{"compound": "InGa3O6", "space_group": "R3", "system": "biaxial ε∥ = +3%, (0001) plane", "method": "DFT-LDA", "calculated Eg^dir [eV]": 2.078, "experiment": "In0.5Ga1.5O3 (alloy, monoclinic beta-Ga2O3 type (dominant), C2/m): band gap = 4.55 eV (film)"}
{"compound": "MgS", "space_group": "P63mc", "system": "+2% biaxial strain in the (0001) plane, other dimensions held", "method": "DFT-LDA", "calculated Eg^dir [eV]": 3.118}
{"compound": "In3GaSe3S", "system": "2D sheet, biaxially strained in plane by -1.5%", "method": "hybrid DFT (HSE06)", "calculated Eg^dir [eV]": 2.544}
{"compound": "β-Li3PO4", "space_group": "Pmn2_1", "system": "under biaxial strain of +1.5% in the (100) plane, other dimensions fixed", "method": "TPSS", "calculated Eg^dir [eV]": 6.029, "experiment": "unstrained Li3PO4 (γ, Pnma): band gap = 8.0 eV (single crystal)"}